Calculated properties

Formula, Space group, System, Functional, Remark, Result, observed
MnTe₂S₆, No. 12, -, HSE, -, maximum spin magnetic moment on a single atom 3.428 μB, -
NiRu₃Mo₂, No. 187, -, MACE-MPA-0 (machine-learned potential), without LO-TO splitting, maximum zone-center phonon frequency (no LO-TO splitting) 181 1/cm, -
Cu₂SO₅, No. 12, -, HSE, doubtful, calculated maximum bandgap in the neighbourhood of the Fermi energy 3.050 eV, -
VHfO₄, -, "(001) film, thickness ≈ 10 Å, indexed as {110} in the underlying tetragonal cell", GGA-PBEsol, -, magnetic moment 0.2 μ_B/atom, -
Ba2Ag3In6, P-62m, "(10-10) surface, 22.3 Å film", HISS, doubtful: it includes the strain energy of another functional's geometry, surface energy σ 0.6 J/m², -
GaPd₆Zr, No. 123, "neutral Pd-on-Ga antisite, 32 atoms per supercell, pure elements as reference", r2SCAN+D3(BJ)-ATM, -, formation energy E_f 2.2 eV, -
Pd6ZnSi, I4/mmm, "(100) surface, 4.0 Å film", r2SCAN+rVV10, doubtful: it includes the strain energy of another functional's geometry, surface energy σ 1.7 J/m², -
InSbS2, R-3m, -, GGA-PBEsol, -, V/N 24 A^3/atom, -
YSc4Pd5, P4/mmm, "Cu substituting for Pd (site 2 of 3), 1 in 20", r²SCAN, -, lattice parameter a 3.346 angstrom; lattice parameter c 16.54 angstrom; average distance from the impurity site to the 13 nearest atoms 3.065 angstrom; ΔV/V (per-atom volumes) -0.221 %, -
rutile RuO₂ (1 1 0), -, 15.8 Å thick, HSEsol, -, calculated band gap 0.0 eV, "bulk RuO2 (P42/mnm): band gap = 0 eV (a metal, no gap)"
Pt₄CoFe₅ (1 1 0), No. 47, 4.3 Å thick, PBEsol+DMFT, -, maximum long-time d-shell magnetic moment in the paramagnetic phase 2.918 μB; max. d-shell μ_inst 3.034 μB, -
Mg2Cd2S3Se, Cm, "(010) surface, 8.2 Å film", GGA-PBEsol, -, surface energy σ 0.5 J/m², -